8H-silicon carbide (P6_3mc, No. 186) (initial space group P63mc, form 1) was studied in DFT-PBEsol, where its volume equals 10.4 Å³/atom. In the lab, it shows a volume of 10.34 Å³/atom (8-layer polytype, diffraction).
face-centered cubic cadmium was studied in WC, where its volume equals 20.7 Å³/atom. Experiment gives Cd (P63/mmc) a volume of 21.59 Å³/atom (diffraction).
FeMnO6V (P4_2nm, No. 102) was studied in PBE+U, where its volume equals 10.2 Å³/atom.
Li3S4V (P-43m, No. 215) was studied in DFT-PBEsol, where its volume equals 25.5 Å³/atom.
Ta4AlC3 (P63/mmc) (-1.2% biaxial strain in the (0001) plane) was studied in DFT-PBEsol, where its volume equals 12.4 Å³/atom. As measured, unstrained Ta4AlC3 (P63/mmc) has a volume of 12.64 Å³/atom (293 K, diffraction).
Within DFT-PBE, MnSe (manganese selenide) (I-4m2, No. 119) (-2.4% isotropic strain within the (110) plane) is found to have a volume of 24.1 Å³/atom. Experimentally, unstrained MnSe (P63mc) has a volume of 24.70 Å³/atom (diffraction).
GeO (germanium monoxide) (Cmc2_1, No. 36) was studied in rev-vdW-DF2, where its volume equals 15.1 Å³/atom.
Ba3O9SnTi2 (Cmmm, No. 65) (under 2.5 GPa pressure) was studied in CHGNet 0.3.0+D3(BJ) (machine-learned potential), where its volume equals 13.2 Å³/atom.